{"compound": "YAl₂Ge₂", "space_group": "P3̄m1, No. 164", "method": "DFT-PBEsol", "remark": "doubtful", "bare c-axis plasma frequency ωp,c [eV]": 1.901, "out-of-plane (c-axis) ρλ product [10⁻¹⁶ Ω m²]": 81.87}
{"compound": "La₂AgCuSi₂", "space_group": "P6̄m2, No. 187", "method": "DFT-r2SCAN", "remark": "doubtful: two programs disagree under PBEsol", "bare c-axis plasma frequency ωp,c [eV]": 0.837, "out-of-plane (c-axis) ρλ product [10⁻¹⁶ Ω m²]": 177.5}
{"compound": "TaTiMoRh", "space_group": "P4mm, No. 99", "method": "DFT-PBEsol", "remark": "doubtful", "bare c-axis plasma frequency ωp,c [eV]": 2.618}
{"compound": "In₂GaTe₃", "space_group": "P3̄m1, No. 164", "system": "(0001)-plane biaxial strain: +2%, cell clamped out of plane", "method": "DFT-PBEsol", "remark": "doubtful", "bare c-axis plasma frequency ωp,c [eV]": 5.393, "energy difference ΔE with respect to the unstrained lattice [meV atom⁻¹]": 7.067}
{"compound": "LaPt₂Al₂", "space_group": "I4/mmm, No. 139", "method": "DFT-PBEsol", "remark": "doubtful", "bare c-axis plasma frequency ωp,c [eV]": 4.179}
{"compound": "Ta₂AuAl", "space_group": "I4/mmm, No. 139", "method": "DFT-r2SCAN", "remark": "doubtful", "bare c-axis plasma frequency ωp,c [eV]": 3.847}
{"compound": "Cu₂PtIn", "space_group": "I4/mmm, No. 139", "system": "cell parameters taken from Rh₂PtIn", "method": "DFT-r2SCAN", "remark": "doubtful", "bare c-axis plasma frequency ωp,c [eV]": 7.865}
{"compound": "Sr₂NiCuSb₂", "space_group": "P6̄m2, No. 187", "method": "DFT-r2SCAN", "remark": "doubtful", "bare c-axis plasma frequency ωp,c [eV]": 0.547, "out-of-plane (c-axis) ρλ product [10⁻¹⁶ Ω m²]": 200.0}
{"compound": "La2AgZn3", "space_group": "P-6m2", "method": "DFT-PBEsol", "remark": "doubtful", "bare c-axis plasma frequency ωp,c [eV]": 4.009, "out-of-plane (c-axis) ρλ product [10⁻¹⁶ Ω m²]": 12.87}
{"compound": "BaAgAl₃", "space_group": "I4mm, No. 107", "method": "DFT-r2SCAN", "remark": "doubtful", "bare c-axis plasma frequency ωp,c [eV]": 4.282}
{"compound": "Ag₂RhCu", "space_group": "P4mm, No. 99", "method": "DFT-r2SCAN", "bare c-axis plasma frequency ωp,c [eV]": 5.297, "ρ0λ averaged over transport directions [10⁻¹⁶ Ω m²]": 8.554, "ρλ perpendicular to the c-axis [10⁻¹⁶ Ω m²]": 7.254, "out-of-plane (c-axis) ρλ product [10⁻¹⁶ Ω m²]": 13.33}
{"compound": "ordered Ba₀.₅Ca₀.₅MoN", "space_group": "P4̄m2, No. 115", "method": "DFT-PBEsol", "remark": "doubtful: two programs disagree under PBEsol", "bare c-axis plasma frequency ωp,c [eV]": 2.295, "out-of-plane (c-axis) ρλ product [10⁻¹⁶ Ω m²]": 55.78}
{"compound": "WPtRu", "space_group": "P4/nmm, No. 129", "method": "DFT-PBEsol", "remark": "doubtful", "bare c-axis plasma frequency ωp,c [eV]": 2.982}
{"compound": "BaCu2Sn", "space_group": "R-3m", "method": "DFT-r2SCAN", "remark": "doubtful", "bare c-axis plasma frequency ωp,c [eV]": 2.456}
{"compound": "BaLaCu₂Sb₂", "space_group": "P3̄m1, No. 164", "method": "DFT-r2SCAN", "remark": "doubtful: two programs disagree under PBEsol", "bare c-axis plasma frequency ωp,c [eV]": 0.224}
{"compound": "delafossite PdCoO2", "space_group": "R-3m", "system": "+0.5% uniaxial strain along [0001]", "method": "DFT-PBEsol", "remark": "doubtful: two programs disagree under PBEsol", "bare c-axis plasma frequency ωp,c [eV]": 0.368, "out-of-plane (c-axis) ρλ product [10⁻¹⁶ Ω m²]": 1594, "observed": "PdCoO2 (R-3m): plasma energy 0.285 eV (along c, at room temperature, from a fit to reflectance spectra, on a single crystal)"}